{"compound": "SnInZr", "space_group": "#63", "method": "r2SCAN", "B0 [GPa]": 90}
{"compound": "MgPd2Ag", "space_group": "I4/mmm", "method": "r2SCAN", "B0 [GPa]": 124}
{"compound": "ZnNa2Te2", "space_group": "#72", "method": "r2SCAN", "B0 [GPa]": 23}
{"compound": "Ca2PtTiO6", "space_group": "P21/c", "method": "r2SCAN", "B0 [GPa]": 189}
{"compound": "NiAs-type NiS", "measured": "bulk modulus 156 GPa (NiAs type, isothermal, powder XRD)", "method": "r2SCAN", "B0 [GPa]": 113}
{"compound": "PdCuTe4", "space_group": "#10", "method": "r2SCAN", "B0 [GPa]": 62}
{"compound": "In2AgSc", "space_group": "#123", "method": "PBEsol", "B0 [GPa]": 81}
{"compound": "Ge2AsTe3", "space_group": "#71", "method": "r2SCAN+rVV10", "B0 [GPa]": 60}
{"compound": "Al3Zr5C", "space_group": "#193", "method": "r2SCAN", "B0 [GPa]": 109}
{"compound": "CoLaN3", "space_group": "#12", "method": "r2SCAN", "B0 [GPa]": 81}
{"compound": "ZrLi2TeO6", "space_group": "#146", "method": "r2SCAN+rVV10", "B0 [GPa]": 137}
{"compound": "Al3Ni7La2", "space_group": "#10", "method": "r2SCAN+rVV10", "B0 [GPa]": 130}
{"compound": "GaPt2Sr2", "space_group": "#15", "method": "r2SCAN", "B0 [GPa]": 73}
{"compound": "ScPdAg2", "space_group": "I4/mmm", "method": "r2SCAN", "B0 [GPa]": 118}
{"compound": "Bi4As2S3", "space_group": "P-3m1", "method": "r2SCAN+rVV10", "B0 [GPa]": 44}
{"compound": "As4Se4", "space_group": "P21/c", "method": "r2SCAN+rVV10", "B0 [GPa]": 14}
{"compound": "GaBe2Ti2", "space_group": "#65", "method": "r2SCAN", "B0 [GPa]": 131}
{"compound": "EuZn5", "space_group": "P6/mmm", "method": "r2SCAN+rVV10", "B0 [GPa]": 77}
{"compound": "wurtzite ZnTe", "measured": "ZnTe (zincblende, F-43m): bulk modulus 52.8 GPa (low-temperature limit)", "method": "r2SCAN+rVV10", "B0 [GPa]": 52}
{"compound": "Zr4V4Ni3Ru", "space_group": "Amm2", "method": "r2SCAN", "B0 [GPa]": 157}
{"compound": "Sn4Cu3SrO12", "space_group": "#204", "method": "r2SCAN+U", "B0 [GPa]": 199}
{"compound": "stannite Cu2ZnGeS4", "space_group": "I-42m", "method": "r2SCAN+rVV10", "B0 [GPa]": 87}
{"compound": "CrP3O9", "space_group": "#188", "method": "r2SCAN+U", "B0 [GPa]": 61}
{"compound": "Nb9RhS20", "space_group": "#2", "method": "r2SCAN+rVV10", "B0 [GPa]": 43}
{"compound": "Sc4Se2S3", "space_group": "#12", "method": "r2SCAN", "B0 [GPa]": 73}
{"compound": "SnNi15Fe4", "space_group": "#83", "method": "r2SCAN", "B0 [GPa]": 204}
{"compound": "PbTlLi6", "space_group": "#166", "method": "r2SCAN+rVV10", "B0 [GPa]": 27}
{"compound": "ZrB12", "space_group": "#225", "measured": "bulk modulus 234 GPa (from elastic constants measured at low temperature)", "method": "r2SCAN+rVV10", "B0 [GPa]": 241}
{"compound": "Pd4BaP2", "space_group": "#136", "method": "r2SCAN", "B0 [GPa]": 108}
{"compound": "V2Ti2AlN3", "space_group": "#194", "method": "r2SCAN", "B0 [GPa]": 211}
{"compound": "hexagonal AlCe3", "method": "r2SCAN", "B0 [GPa]": 37}
{"compound": "Zr4PdSi", "space_group": "P4/mcc", "method": "r2SCAN", "B0 [GPa]": 130}